Simulation summary

Compound & Space group & System & Method & Remark & Result & expt. \\
\hline
Ca4NiO6 & #167 & - & HSE & - & calculated largest gap near E_F 3.140 eV; calculated HOMO-LUMO gap 3.140 eV & - \\
SrUSe2O8 & #2 & - & MS1 & - & calculated largest gap near E_F 2.298 eV; calculated HOMO-LUMO gap 2.298 eV & - \\
rock salt lead sulphide & - & Pb-site Cu, Cu doping level: 6.25% & r2SCAN+rVV10 & - & calculated largest gap near E_F 0.496 eV; calculated HOMO-LUMO gap 0.000 eV & undoped PbS (cubic, Fm-3m): band gap = 0.41 eV (298 K) \\
WMoS2Se2 & Pmm2 & neutral S vacancy (next to 1 Mo and 2 W), 24-atom cell & RS-DDH & - & calculated largest gap near E_F 0.557 eV; calculated HOMO-LUMO gap 0.557 eV & WMoS2Se2 (alloy, P63/mmc): optical gap = 1.74 eV (nanostructure, UV-Vis absorbance) \\
YSc6InN8 & #12 & - & HSE & - & calculated largest gap near E_F 1.425 eV; calculated HOMO-LUMO gap 1.425 eV & - \\
tetragonal zircon bismuth orthovanadate & - & vanadium-site Li, 1 out of 6 & SOGGA11 & - & calculated largest gap near E_F 1.176 eV; calculated HOMO-LUMO gap 1.176 eV & - \\
montroydite (HgO) & Pnma & Mn substituting for Hg, 1 in 16 & rVV10 & doubtful: the moment doesn't fit the electron count, so bands are partly filled on this k-mesh & calculated largest gap near E_F 0.395 eV; calculated HOMO-LUMO gap 0.000 eV & undoped HgO (montroydite, Pnma): band gap = 1.9 eV \\
Ge5Si & #157 & - & HSE & - & calculated largest gap near E_F 0.579 eV; calculated HOMO-LUMO gap 0.579 eV & - \\
MgCd2Zn3Te6 & #6 & Te-site Sb (site 3 of 6), 1 out of 12 & HSE & - & calculated largest gap near E_F 1.465 eV; calculated HOMO-LUMO gap 0.000 eV & - \\
ScVO4 (scandium vanadate) & #15 & - & DD-r2SCANH & - & calculated largest gap near E_F 4.169 eV; calculated HOMO-LUMO gap 4.169 eV & ScVO4 (I41/amd): optical gap = 3.49 eV (77 K, lowest band of the luminescence excitation spectrum) \\
BaAu2O2 & I41/amd & neutral Ba interstitial, 30-atom cell & HSE & - & calculated largest gap near E_F 1.496 eV; calculated HOMO-LUMO gap 1.496 eV & - \\
CsMnBiCl6 & P312 & neutral Cl vacancy, 27-atom cell & DD-r2SCANH & doubtful: the run may have ended in a false, metastable or unconverged electronic or spin state & calculated largest gap near E_F 3.402 eV; calculated HOMO-LUMO gap 3.402 eV; total spin magnetic moment of the cell 16 μ_B & - \\
RbMgCrF6 & #149 & Cr-site Ni, 1 out of 6 & r²SCAN & doubtful: the moment doesn't fit the electron count, so bands are partly filled on this k-mesh & calculated largest gap near E_F 3.279 eV; calculated HOMO-LUMO gap 0.000 eV & - \\
2H-tungsten telluride & #194 & W-site Ru, 1 out of 8 & r2SCAN+rVV10 & - & calculated largest gap near E_F 0.377 eV; calculated HOMO-LUMO gap 0.377 eV & WTe2 (1T'): band gap = 0.06 eV (monolayer, film, epitaxial, approximate, spin-orbit gap, STS and ARPES) \\
In4Al3P7 & #160 & P-site C (site 4 of 7), 1 out of 21 & HSE & - & calculated largest gap near E_F 1.589 eV; calculated HOMO-LUMO gap 0.000 eV & - \\
Mg2Cd3ZnTe6 & #115 & neutral Mg vacancy, calculated in a cell of 24 atoms & GGA-PBEsol & - & calculated largest gap near E_F 0.981 eV; calculated HOMO-LUMO gap 0.000 eV & - \\